In the lab, unstrained LaAlSi (body-centered tetragonal, LaPtGe-type, I41md) shows a highest zone-centre phonon of 422 cm⁻¹ (single crystal, 300 K, polarized Raman spectroscopy). According to MACE-MPA-0 (machine-learned potential), hexagonal LaAlSi [P-6m2] (keeping the LaAlGe lattice) (remark: without LO-TO splitting) has a highest phonon wavenumber at q = 0 (without LO–TO splitting) of 380 cm⁻¹. According to PBEsol+SOC, cubic PdGeTe [F-43m] has a near-Fermi-level density of states (DOS, window half-width ≈ 0.2 eV) of 0.206 states/eV per atom and a Fermi-surface average of v_F of 5.502 10⁵ m/s. According to SevenNet-0 (machine-learned potential), rhombohedral SrLaSbS [R3m] (remark: without LO-TO splitting) has a highest phonon wavenumber at q = 0 (without LO–TO splitting) of 166 cm⁻¹. According to HSE06, rhombohedral SrSnSe2 [R-3m] has a conduction-band effective mass of 0.23 mₑ. At the PBEsol level, orthorhombic MgIn3 [Fmmm] shows a near-Fermi-level density of states (DOS, window half-width ≈ 0.4 eV) of 0.408 states/eV per atom. According to rVV10, triclinic AsCl2Br [P1] has a softest optical mode frequency at q = 0 (negative if unstable) of 55.69 cm⁻¹. At the PBEsol level, Fr2AgBiBr2Cl4 [I4/mmm] shows an E_form of -1.32 eV atom⁻¹. According to r2SCAN, ScBi3S6 [R-3] has a conduction-band effective mass of 0.57 mₑ. At the PET-MAD-S 1.6 (machine-learned potential) level, tetragonal Ga2At3 [I41/amd] shows an atomic volume of 37.7 A^3/atom. At the r2SCAN level, triclinic Cu3AgSi2Se6 [P1] shows a hole eff. mass (directional harmonic avg.) of 0.740 mₑ, a highest Γ-point phonon frequency of the simulation cell of 442.8 cm⁻¹ and an excess enthalpy over a mechanical mixture of Cmc21 Cu2SiSe3 and Cmc21 Ag2SiSe3 of 6.651 meV/atom. According to HSE06, tetragonal HfVZn [P4/nmm] (remark: doubtful: it includes the strain energy of another functional's geometry) has an E_form of 0.04 eV atom⁻¹. At the mBEEF level, tetragonal K2TeO4 [I4/mmm] shows a hole eff. mass (directional harmonic avg.) of 2.388 mₑ. At the mBEEF level, trigonal Cd2ZnF6 [P-3m1] shows a conduction-band effective mass of 0.38 mₑ. According to r2SCAN, AlSc3GaN5 [R3m] has an E_form of -1.58 eV atom⁻¹. Experimentally, FeTe (P63/mmc) has a volume of 17.67 Å³/atom (diffraction). At the r2SCAN-L level, hexagonal FeTe [P63/mmc] (remark: doubtful) shows an atomic volume of 19.2 A^3/atom. At the WC level, ZrFe4Pd [F-43m] shows a magnetic moment of 1.41 Bohr magnetons per atom.